We ran GGA-PBEsol on SrCaCl₄ (space group P4/mmm, No. 123) (1:1 superlattice) (remark: doubtful) and found that its hole effective mass mh* harmonically averaged over directions is 0.955 m0.
When Hf₂Ti₃Ir (space group R-3m, No. 166) is calculated with MACE-MPA-0 (machine-learned potential), the highest Gamma-point phonon wavenumber of the calculated cell is 240.2 cm-1.
We ran PET-OMat-S (machine-learned potential) on InAlB2Sb4 (space group Pmm2) and found that its lowest zone-center optical phonon frequency (negative if imaginary) is 42.64 cm-1.
When Cd2CoSn (space group P63/mmc) is calculated with GGA-PBEsol, the cell volume per atom is 18.3 Å³ per atom.
We ran GAM on CaAuSb (space group P6₃mc, No. 186) (under uniaxial strain of +1.2% in the [1-100] direction) (remark: doubtful: this method may have relaxed the cell to another structure than the given one) and found that its cell volume per atom is 27.4 Å³ per atom. In experiments on unstrained CaAuSb (P63/mmc), the volume is 23.85 Å³/atom (diffraction).
When NbW₂C (space group Cmcm, No. 63) is calculated with HSE12s, the cell volume per atom is 13.2 Å³ per atom.
We ran PET-OMAD-S (machine-learned potential) on Nb₃V₂Zn (space group Cmmm, No. 65) and found that its compression modulus is 154 GPa.
When Cs2OsO2Br4 (space group C2/m) is calculated with r2SCAN+D3(BJ)-ATM, the me* is 1.08 m0.